Simulation summary

Calculations on TaTiNi₂Ge₄ (space group P4mm) (10 GPa) with GGA-PBEsol yield a volume per atom of 13.6 Å³/atom.
Calculations on MgBePb₂As₄ (space group I4̄) with HSE06 hybrid DFT yield a volume per atom of 26.0 Å³/atom.
With DFT-LDA, we obtain for CuGaSTe (space group P3̄m1) a volume per atom of 21.5 Å³/atom.
Calculations on SnGeSi4 (space group I-4m2) with GAM yield a volume per atom of 23.0 Å³/atom.
Calculations on B5Bi2As2Sb (space group R3m) with r²SCAN+SOC yield a volume per atom of 17.2 Å³/atom.
Calculations on PbBrCl (space group P21/m) with optPBE-vdW yield a volume per atom of 32.2 Å³/atom.
Calculations on SrH₂S₂ (space group P3̄m1) with DFT-LDA yield a volume per atom of 19.8 Å³/atom.
Calculations on MgHf₃N (space group Pm3̄m) with PET-OMAD-S (machine-learned potential) yield a volume per atom of 17.3 Å³/atom.
Calculations on AgI (silver monoiodide) (space group Cmme) with PET-OMAD-S+D3(BJ) (machine-learned potential) (remark: doubtful: it relaxed to a cell whose proportions differ from the given one's by over 8%) yield a volume per atom of 29.4 Å³/atom. In experiments on AgI (P6mm), the volume is 34.45 Å³/atom (diffraction).
With rev-vdW-DF2, we obtain for SiO₂ (silicon(IV) oxide) (space group P3̄m1) a volume per atom of 9.5 Å³/atom. In experiments on SiO2 (P3221), the volume is 12.56 Å³/atom (diffraction).
Calculations on SnTiMoS₅Se (space group Cm) with rVV10 yield a volume per atom of 21.2 Å³/atom.
With EAM (force field), we obtain for W₁₀AgAu (space group C2/m) a volume per atom of 16.4 Å³/atom.
With SevenNet-l3i5 (machine-learned potential), we obtain for NiIn₂ (space group Fm3̄m) (+2% biaxial strain parallel to (001)) a volume per atom of 20.7 Å³/atom.
Calculations on Pb₄HgSe₂Te₃ (space group R3m) with GGA-PBEsol yield a volume per atom of 30.1 Å³/atom.
Calculations on BeZn₃S₂TeSe (space group Amm2) with PBEsol+U yield a volume per atom of 20.1 Å³/atom.
With HSE06 hybrid DFT, we obtain for Hf₂NbInC (space group P4/mmm) a volume per atom of 17.6 Å³/atom.
With HSE06 hybrid DFT, we obtain for Rh₃Sn (space group Fmmm) a volume per atom of 14.9 Å³/atom.
Calculations on KIF₂ (space group P6₃/mmc) (-1.5% biaxial strain parallel to (101̄0)) with PET-MAD-S 1.6 (machine-learned potential) yield a volume per atom of 25.6 Å³/atom.
Calculations on NaBeAs (space group P4/nmm) with HSE06 hybrid DFT yield a volume per atom of 17.2 Å³/atom. Experimentally, NaBeAs (P63/mmc) has a volume of 18.85 Å³/atom (diffraction).
With r2SCAN meta-GGA, we obtain for Ra₂YSbO₆ (space group Fm3̄m) a volume per atom of 15.5 Å³/atom.
Calculations on Si5C3 (space group I-42m) (+1.5% uniaxial strain along [001]) with non-SCC DFTB (tight binding) yield a volume per atom of 14.4 Å³/atom.
With PET-OMat-S (machine-learned potential), we obtain for ZrAgAu (space group I4mm) a volume per atom of 19.1 Å³/atom.
Calculations on Ba2SrCa7Cd2 (space group I4mm) with PET-OMat-S (machine-learned potential) yield a volume per atom of 41.9 Å³/atom.
Calculations on HfNiSi₂ (space group Pmn2₁) with HSE12s yield a volume per atom of 13.9 Å³/atom.